Calculated properties

crystal, symmetry, system, method, remark, E_vac − E_F [eV], experimental value
BaSr2In3, P4/mmm, "(110) surface, 8.6 Å film", HSE06 hybrid DFT, -, 3.13, -
Se4SnZr, "Imm2, orthorhombic", "sheet, 2-layer", rVV10, doubtful, 5.62, -
Ti2Pd2Sn, R-3m, "(10-11) surface, 3.7 Å film", HSE06 hybrid DFT, -, 3.80, -
AuPdSn, "I4mm, tetragonal", "(110)-oriented surface, t_film = 7.5 Å", r2SCAN meta-GGA, doubtful, 4.53, -
HfNiRhZn, "I-4m2, tetragonal", "(100)-oriented surface, t_film = 6.0 Å", TASK, -, 3.80, -
Co4Ga3V, "I4/mmm, tetragonal", "(100)-oriented surface, t_film = 6.0 Å", DFT (PBEsol), -, 4.95, -
Ag2In, "Pnma, orthorhombic", "(010)-oriented surface, t_film = 4.2 Å", MS1, -, 4.08, -
Mg4Au3In, R-3m, "(10-10) surface, 4.1 Å film", HSE06 hybrid DFT, -, 3.55, -
Ag3Mg4Pd2, "P-3m1, trigonal", "(10-10)-oriented surface, t_film = 15.6 Å", r2SCAN+D3(BJ)-ATM, -, 4.03, -
Ge3Mo2, "C2/m, monoclinic", "(001)-oriented surface, t_film = 8.0 Å", HSE06 hybrid DFT, -, 4.73, -
AgBaMg2Zn, "I4mm, tetragonal", "(100)-oriented surface, t_film = 6.8 Å", optB86b-vdW, -, 3.25, -
IrSi, P21/c, "(100) surface, 4.2 Å film", r2SCAN+rVV10, -, 5.30, IrSi (Pnma): work function 5.08 eV (photoemission in UHV)